Computed values

cubic LiNa₂N (space group Fm3̄m)
functional: r²SCAN
crystal density: 2.15 g/cm^3

Rb2TlSn4 (space group I4mm)
functional: PBE
magnetic moment: 0.00 μ_B/atom

InVO4 (space group Cmcm)
functional: r2SCAN+rVV10
magnetic moment: 0.00 μ_B/atom

trigonal Co₂OCl₂ (space group P3̄m1)
functional: HSE06
calculated band-gap energy: 3.85 eV

rhombohedral Zr₃N₃SeCl (space group R3̄m)
functional: r2SCAN+rVV10
enthalpy of formation: -2.04 eV/atom

rhombohedral BN (space group R3m)
functional: HSE06
calculated Eg^dir: 9.14 eV
measured: BN (hexagonal (layered), P63/mmc): smallest direct gap = 6.42 eV (film, 300 K, photocurrent excitation spectroscopy)

tetragonal NiHf₅Sb₂ (space group I4/mcm)
functional: r²SCAN
mean atomic volume: 20.3 Å3/atom

hexagonal NbCsBr₃ (space group P6₃/mmc)
functional: HSE06
magnetic moment: 0.00 μ_B/atom

KMo2Br7 (space group Fmm2)
functional: r2SCAN+rVV10
largest atomic magnetic moment: 1.77 Bohr magnetons
magnetisation μ0M: 0.00 T

trigonal MnSe (space group P3̄m1)
functional: HSE06
calculated Eg^dir: 2.74 eV
measured: MnSe (F-43m): band gap = 3.4 eV (film)

Cs2OsF6 (space group P-3m1)
functional: r2SCAN+rVV10
current spin polarization along the optimal direction: 0.0 %
max. AM spin splitting: 0.00 eV
mean altermagnetic band splitting: 0.000 eV

LaTaOs4Ge3 (space group I4mm)
functional: r²SCAN
enthalpy of formation: -0.33 eV/atom

orthorhombic Al₅NiSc₃ (space group Imma)
functional: r²SCAN
enthalpy of formation: -0.59 eV/atom

La3Sn2Si (space group Cmcm)
functional: r²SCAN
enthalpy of formation: -0.84 eV/atom

monoclinic CrKBr₃ (space group Cc)
functional: a study of an altermagnet's splitting in HSE06 (with r2SCAN+rVV10's k-mesh correction)
mean altermagnetic spin-splitting energy calculated with the HSE06 hybrid functional: 0.067 eV

tetragonal PdMnRb₂F₆ (space group P4/mmm), element: Pd
functional: r2SCAN+U+V
average linear-response Hubbard U (r2SCAN): 5.08 eV
average metal–ligand intersite Hubbard V from linear response (r2SCAN): 1.52 eV